Simulation summary

According to SevenNet-0 (machine-learned potential), monoclinic Fe2Co3Mn4 (C2/m) has a minimum optical phonon frequency ω_min at the Γ point (imaginary modes negative) of 90.62 cm⁻¹.
At the LDA+SOC level, 1T-VTe2 (P-3m1) shows a net magnetization of 0.13 μ_B/atom.
According to HSE06, rhombohedral BeCd3S2Te2 (R3m) has a computed minimum direct energy gap of 1.005 eV.
At the r2SCAN level, monoclinic W2Pt2AlCu (P2_1/m) (biaxially strained by -1% in the (001) plane) shows a longest W bond length in the first coordination shell of 2.972 Å and a strain perpendicular to the (001) plane of 1.133 %.
According to r2SCAN, cubic titanium trialuminide (biaxially strained by -1.5% in the (001) plane) has a density of 3.534 g/cm^3, an average nearest-neighbor distance ⟨d_NN⟩ of 2.754 Å, a shortest Al–X distance (X in the first shell) of 2.754 Å, a longest Al bond length in the first coordination shell of 2.788 Å and a strain perpendicular to the (001) plane of 0.943 %. Measurements on unstrained TiAl3 (I4/mmm) find a density of 3.3 g/cm³.
At the rev-vdW-DF2 level, tetragonal Li2Bi2O2SSe (P4mm) shows a minimum optical phonon frequency ω_min at the Γ point (imaginary modes negative) of 50.47 cm⁻¹.
According to LDA, rhombohedral HfCr3C2N2 (R-3m) (remark: not the ground state) has a mean density of states in a window of roughly ±0.2 eV centred on E_F of 0.855 states/eV per atom, a spin polarisation in the vicinity of the Fermi level of 20.29 % and a largest atomic spin magnetic moment of 1.978 μB.
According to DD-r2SCANH, monoclinic K2ZrTiO6 (Cm) has a computed E_gap of 4.89 eV.
At the MACE-MPA-0 (machine-learned potential) level, trigonal CaV2O6 (calcium metavanadate) (P-31m) shows a bulk elastic modulus of 103 GPa. Experimentally, CaV2O6 (C2/m) has a bulk modulus of 49.1 GPa (powder, high-pressure synchrotron X-ray diffraction).
According to PBEsol, hexagonal Ta3RhFe2Al3 (P-62m) has a formation energy from the elements of -0.40 eV/atom.
At the vdW-DF2 level, monoclinic In4Se5S3 (Cm) (Cm atomic arrangement with 52% mixed pairs) (remark: doubtful: the gap is so narrow that the bands may be crossed or inverted) shows a computed minimum direct energy gap of 0.144 eV.
According to r2SCAN, tetragonal Pt4NiCu5 (P4/mmm) (biaxially strained by +1% in the (001) plane) has a reflectance at 589 nm of 63.17 %, a n(589 nm) of 2.195, a 589 nm extinction coefficient of 3.692, a n(193 nm) of 1.330 and a 193 nm extinction coefficient of 1.626.